DFT results

[vdW-DF-cx] Fe₂AsCl, two-dimensional crystal: DOS within ~0.2 eV of E_F = 0.492 states/eV per atom, spin polarization near E_F = 36.86 %, maximum local spin moment = 2.303 μB
[PET-OMat-S (machine-learned potential)] Ni: average volume per atom = 10.8 Å3/atom [observed: volume = 10.94 Å³/atom (293 K, diffraction)]
[DFT (PBEsol)] TiBr2 (Fm-3m): polycrystalline shear modulus in the Voigt-Reuss-Hill approximation = 25.71 GPa, Young's modulus E in the Hill approximation = 66.65 GPa, maximum local spin moment = 1.603 μB, Poisson's ratio (Hill) = 0.296, longitudinal sound velocity v_l (polycrystalline) = 4.223 km s⁻¹, polycrystalline transverse sound velocity = 2.272 km s⁻¹
[PET-OMat-S (machine-learned potential)] Zr₅SiN₈ (No. 166): heat of formation = -1.33 eV atom⁻¹
[r2SCAN meta-GGA] ZrNbRu₂Si₂ (No. 6), -1% (010) biaxial strain: unit cell dimension a = 6.484 angstrom, b lattice parameter = 3.807 angstrom, lattice parameter c = 11.07 angstrom, ρ = 8.066 g/cm³, mean NN distance = 2.532 angstrom, shortest Si nearest-neighbour distance = 2.429 angstrom
[revPBE+D3] ZnTe (No. 186): hole eff. mass (directional harmonic avg.) = 0.240 m_e [observed: ZnTe (F-43m): hole mass = 0.6 m_e (300 K)]
[WC] VPt3 (Pm-3m), -1.5% biaxial strain in the (111) plane, other dimensions held: DOS within ~0.2 eV of E_F = 1.080 states/eV per atom, spin polarization near E_F = 72.35 %, maximum local spin moment = 1.394 μB [observed: unstrained VPt3 (phase not stated): ordered moment = 1 μB (for V, 1.7 K, atomically ordered)]
[DFT (PBEsol)] Co₂NiGaN (No. 123): net magnetization = 0.30 Bohr magnetons per atom
[DFT (PBEsol)] Ga3AlSb2As2 (Pmm2): computed energy band gap = 0.21 eV
[DFT (PBE)] rock-salt GaN (No. 225) (remark: without LO-TO splitting): highest-frequency Γ mode without LO–TO splitting = 210 cm-1 [observed: GaN (F-43m): highest zone-centre phonon = 552 cm⁻¹]
[PET-OMat-S (machine-learned potential)] ZrWC2 (P-6m2), -1% biaxial strain in the (0001) plane (remark: without LO-TO splitting): highest-frequency Γ mode without LO–TO splitting = 699 cm-1
[revPBE] Na₂ZnSiO₄ (No. 7), +2.4% (001) biaxial strain (remark: doubtful): hole eff. mass (directional harmonic avg.) = 4.902 m_e
[r2SCAN meta-GGA] Hf₃C₂N (No. 12), +0.75% (010) biaxial strain: longest Hf–X distance (X = first-shell neighbor) = 2.330 angstrom, lattice strain Δd/d_0 of the (010) planes = -0.339 %
[HSE03] ordered Hf₀.₅Ti₀.₅S₂ (No. 164), uniaxially strained by +2.4% along [0001]: computed energy band gap = 0.84 eV
[DFT (PBEsol)] SnSi₃CGe₃ (No. 6), +3% biaxial strain in (001), no Poisson relaxation: DOS within ~0.2 eV of E_F = 0.159 states/eV per atom, energy difference ΔE with respect to the unstrained lattice = 18.43 meV atom⁻¹, average in-plane stress (tensile positive) = 4.784 GPa
[AM05] W₂CoNiSi₂ (No. 166): net magnetization = 0.20 Bohr magnetons per atom
[PW91] Sc5In2N7 (C2/m) (remark: doubtful: it includes the strain energy of another functional's geometry): heat of formation = -1.55 eV atom⁻¹
[DFT (PBEsol)] Li16Ta2N8O (R-3): average volume per atom = 9.7 Å3/atom
[PBE0] ordered Ge₀.₅Si₀.₅O₂ (No. 65), in the SnSiO₄ lattice: computed energy band gap = 3.30 eV
[PET-OMAD-S (machine-learned potential)] Ag3In3SnSb (Pm), -1.2% biaxial strain in the (010) plane: average volume per atom = 22.6 Å3/atom
[TPSS] RuNbO₄ (No. 65), uniaxially strained by +2.4% along [010]: DOS within ~0.2 eV of E_F = 0.723 states/eV per atom
[CHGNet 0.3.0 (machine-learned potential)] Ba2SnTiO6 (P4/mmm), +1% biaxial strain in the (110) plane, other dimensions held: energy difference ΔE with respect to the unstrained lattice = 2.922 meV atom⁻¹, average in-plane stress (tensile positive) = 3.266 GPa
[DFT (PBE)] CoNiGeSi (P21), -1% biaxial strain in the (001) plane: unit cell dimension a = 4.534 angstrom, b lattice parameter = 4.513 angstrom, lattice parameter c = 4.643 angstrom, ρ = 7.634 g/cm³, mean NN distance = 2.363 angstrom, shortest Ge nearest-neighbour distance = 2.395 angstrom
[DFT (PBE)] NaBiSe₂ (No. 227): ρ = 5.889 g/cm³, mean NN distance = 2.998 angstrom, unit cell dimension a = 12.07 angstrom [observed: NaBiSe2 (NaCl type, disordered cations, Fm-3m): density = 6.4 g/cm³ (powder, pycnometer)]
[LAK] CsNaTa₂O₆ (No. 123) (remark: doubtful): CBM effective mass = 0.47 m_e
[DFT (PBE)] CdHgMg2Se4 (Pmm2), +3% shear strain between [010] and [100]: energy difference ΔE with respect to the unstrained lattice = 0.728 meV atom⁻¹, shear stress = 0.273 GPa
[DFT (PBE)] GaSbBN₃ (No. 156): average volume per atom = 11.2 Å3/atom
[DFT (PBE)] BaTiO₃ (No. 38), uniaxially strained by +1% along [010]: computed energy band gap = 2.41 eV [observed: BaTiO3 (P4mm): band gap = 3.3 eV (n-type)]
[DFT (PBE)] SnO, two-dimensional crystal: E_vac − E_CBM = 2.26 eV
[DFT (PBEsol)] ZnS (No. 160) (remark: without LO-TO splitting): highest-frequency Γ mode without LO–TO splitting = 337 cm-1 [observed: ZnS (F-43m): highest zone-centre phonon = 277 cm⁻¹ (Raman scattering at room temperature)]
[DFT (PBEsol)] ordered CoGe₀.₅Si₀.₅ (No. 4), -0.8% (100) biaxial strain: energy difference ΔE with respect to the unstrained lattice = 1.698 meV atom⁻¹, average in-plane stress (tensile positive) = -2.955 GPa
[optB86b-vdW] TaSbSe₅ (No. 107) (remark: doubtful: it includes the strain energy of another functional's geometry): heat of formation = 0.17 eV atom⁻¹